Computed values

LaPt2Zn2 (100) surface (I4/mmm, tetragonal), 4.0 Å film
functional: HSE06
calculated bandgap energy: 0.00 eV

Mg2Au3AgHg3 (Cm)
functional: PBEsol
volume: 18.3 Å3/atom

Sc2Cu2Sn (101) surface (P4/mbm, tetragonal), 6.2 Å film
functional: PBEsol
average DOS within approximately ±0.2 eV of the Fermi level: 0.729 states/eV per atom

Ti4Si3Ge (P2/m, monoclinic), neutral Ti-on-Si antisite (Ti_Si) (site 3 of 3), 32-atom cell, from the pure elements
functional: HSE06
remark: doubtful: it includes the strain energy of another functional's geometry
defect formation energy: 0.60 eV

Nb2Co7, (001)-oriented slab, about 12 Å thick, with Ni for the outermost Co
functional: r2SCAN
remark: doubtful
average DOS within approximately ±0.2 eV of the Fermi level: 0.923 states/eV per atom
near-EF spin polarization: -23.74 %
largest local magnetic moment (spin contribution): 1.711 Bohr magnetons

Fe3Ni4Ga (I4/mmm, tetragonal)
functional: PBEsol
elastic stiffness c13: 163.6 GPa
elastic stiffness c33: 302.1 GPa
elastic stiffness c44: 117.4 GPa
largest local magnetic moment (spin contribution): 2.517 Bohr magnetons
ν (Hill average): 0.308
longitudinal wave speed cL in a polycrystal: 5.992 km s⁻¹

diarsenic pentaselenide (As2Se5) (Fdd2, orthorhombic), P atom occupying a Se lattice site (P_Se) (next to 1 As and 1 Se), 1 in 20
functional: HSE06
remark: doubtful
calculated largest gap near EF: 1.503 eV
net spin magnetic moment per cell: 1 Bohr magnetons
largest local magnetic moment (spin contribution): 0.330 Bohr magnetons

AgMnSe2 (11-20) surface (P-3m1, trigonal), 3.8 Å film
functional: PBEsol
electron work function: 5.09 eV

AgGeAsO5 (C2/c, monoclinic), neutral As-on-Ge antisite (As_Ge), 32-atom cell, from the pure elements
functional: r2SCAN
defect formation energy: 2.93 eV

Mg3NiIn3Ge2 (10-10) surface (P-62m, hexagonal), 12.5 Å film
functional: HSE06
calculated bandgap energy: 0.00 eV

ZrCu4Al8 (Immm, orthorhombic), neutral Cu vacancy (V_Cu), 26-atom cell
functional: r²SCAN+SOC
average DOS within approximately ±0.4 eV of the Fermi level: 0.310 states/eV per atom

molybdic anhydride-II (P21/m, monoclinic), P atom occupying a Mo lattice site (P_Mo), 1 in 8
functional: r²SCAN+rVV10
net spin magnetic moment per cell: 1 Bohr magnetons
largest local magnetic moment (spin contribution): 0.610 Bohr magnetons

NbSn2Te4Se2 (C2/m, monoclinic)
functional: rVV10
average DOS within approximately ±0.4 eV of the Fermi level: 0.608 states/eV per atom

LaAu4Ag2 (I4/mmm, tetragonal)
functional: PBEsol
elastic stiffness c33: 197.6 GPa
elastic stiffness c44: 20.70 GPa
ν (Hill average): 0.390

SrTiSn3 (11-20) surface (P63/mmc, hexagonal), 6.9 Å film
functional: r²SCAN+SOC
average DOS within approximately ±0.2 eV of the Fermi level: 0.833 states/eV per atom

Ti10PdSb5 (C2, monoclinic), neutral Ti-on-Sb antisite (Ti_Sb) (next to 10 Ti), 32-atom cell, from the pure elements
functional: PET-MAD-S 1.6 (machine-learned potential)
defect formation energy: 2.29 eV

Ba3GeO (001) surface (Pnma, orthorhombic), 14.9 Å film
functional: PBEsol
calculated bandgap energy: 0.22 eV
observed: bulk Ba3GeO (orthorhombic inverse perovskite, Pnma): band gap 0.58 eV (ceramic, 300 K, diffuse reflectance)

SnWMoS6, neutral S vacancy (V_S) (next to 1 Sn and 2 W) in a sheet, 27-atom cell
functional: PBEsol
ionization energy: 5.38 eV

BaPt4Si4, (100)-oriented slab, about 13 Å thick (on the ordered crystal's own axes)
functional: r2SCAN
electron work function: 4.21 eV

Mg2SeI2 (R-3m, rhombohedral), free-standing 2D crystal, 3 layers
functional: HSE06+D3
ionization energy: 6.74 eV

TaW3S5Se3 (P3m1, trigonal), Sb atom occupying a W lattice site (Sb_W) (site 1 of 3), 1 in 9
functional: rVV10
substitution energy: 4.05 eV

LaHfAu2Ga2 (11-20) surface (P-6m2, hexagonal), 8.9 Å film
functional: PBEsol
calculated bandgap energy: 0.00 eV

NbWGe2Si2 (C2/m)
functional: r2SCAN
volume: 14.8 Å3/atom

Y6Ni2Li3CuAl6 (P-6, hexagonal)
functional: optPBE-vdW
remark: doubtful: it includes the strain energy of another functional's geometry
formation enthalpy: -0.39 eV per atom

Co3Pd (I4/mmm), (100) surface, 3.6 Å film
functional: PBEsol
electron work function: 4.82 eV

Ir2Ga (P2/m), neutral H interstitial, 24-atom cell
functional: r²SCAN+SOC
average DOS within approximately ±0.4 eV of the Fermi level: 0.492 states/eV per atom

Ta8Cr (110) surface (I4/mmm, tetragonal), 20.6 Å film
functional: HISS
electron work function: 5.12 eV

MnIr7 (I4/mmm, tetragonal), Mo atom occupying a Mn lattice site (Mo_Mn), 1 in 4
functional: PBEsol+DMFT
max. long-lived d moment (PM state): 3.294 Bohr magnetons
largest instantaneous d-shell magnetic moment: 3.542 Bohr magnetons

Zr6BiSb (Pm-3, cubic), neutral Bi interstitial (Bi_i), 32-atom cell
functional: r²SCAN+SOC
average DOS within approximately ±0.4 eV of the Fermi level: 0.995 states/eV per atom

TiCuSb (I4/mmm, tetragonal), neutral Cu vacancy (V_Cu), 30-atom cell
functional: r2SCAN
average nearest-neighbor outward relaxation at the defect site: 0.004 angstrom
maximum host-atom displacement: 0.111 angstrom

Zr3TiSeTe7 (P3m1), Bi substituting for Te (site 6 of 7), 1 in 21
functional: HSE12s
average DOS within approximately ±0.4 eV of the Fermi level: 0.269 states/eV per atom

SnCl2 (C2/m), neutral Sn interstitial, 27-atom cell, Cl-rich
functional: HSE06
remark: doubtful: it includes the strain energy of another functional's geometry
defect formation energy: 4.41 eV